DFT results

PET-OMat-S (machine-learned potential) predicts that monoclinic NiP2 has a cell volume per atom of 14.9 Å^3/atom. Experimentally, it has a volume of 14.50 Å³/atom (diffraction).
r²SCAN predicts that rocksalt HgSe in #225 has a cell volume per atom of 23.6 Å^3/atom. When HgSe (F-43m) is measured, the volume is 27.98 Å³/atom (diffraction).